Crystal & Symmetry & experiment & Theory & Result \\
\hline
Rb$_2$CrCl$_4$ & Cmce & - & r2SCAN+U & current spin polarization P (maximized over direction) 0.0 %; max. AM spin splitting 0.00 eV; average AM spin splitting 0.000 eV; altermagnetic (AM) stabilisation energy ΔE = min(E$_{non}$-AM) − min(E$_{AM}$) -77.0 meV per magnetic atom \\
Tl$_2$PdSe$_2$ & Pbam & - & optB86b-vdW & theoretical density 8.72 g/cc; signed distance to the hull of all other phases (positive above) -3 meV per atom \\
double perovskite La$_2$MnCrO$_6$ & - & - & DFT-PBE & theoretical density 6.60 g/cc; signed distance to the hull of all other phases (positive above) 27 meV per atom; crystal binding energy relative to isolated atoms 6.19 eV per atom; electronic DOS g(E$_F$) 0.12 per eV per atom \\
NaAgMoO$_4$ & Imma & - & DFT-r2SCAN & net magnetization 0.00 Bohr magnetons per atom \\
Cs$_2$BaTe$_2$ & Ibam & - & r2SCAN+rVV10 & net magnetization 0.00 Bohr magnetons per atom \\
Mn$_3$(NH$_3$)S$_3$ & P2$_1$/m & - & r2SCAN+rVV10 & theoretical VBM–CBM gap 1.25 eV \\
CrO$_3$ & Pnma & CrO3 (Ama2): volume = 14.71 Å³/atom (diffraction) & r2SCAN+rVV10 & average volume per atom 12.1 A^3/atom \\
SrGeB$_2$Se$_6$ & P3$_2$ & - & DFT-PBEsol & average volume per atom 21.7 A^3/atom \\
Sr4PbFe3O12 & Im-3 & - & DFT-PBE & theoretical density 6.00 g/cc; signed distance to the hull of all other phases (positive above) 78 meV per atom; crystal binding energy relative to isolated atoms 4.92 eV per atom; electronic DOS g(E$_F$) 0.12 per eV per atom \\
La$_2$Pt$_2$Sn & Cmmm & - & DFT-r2SCAN & formation energy -1.17 eV per atom \\
PtBr4 & Fdd2 & PtBr4 (Pbca): cohesive energy = 2.43 eV per atom (heats of formation) & r2SCAN+rVV10 & theoretical density 6.54 g/cc; signed distance to the hull of all other phases (positive above) 115 meV per atom; crystal binding energy relative to isolated atoms 2.61 eV per atom \\
VN3S2Cl2 & P-1 & - & DFT-HSE06 & theoretical direct band gap 1.80 eV \\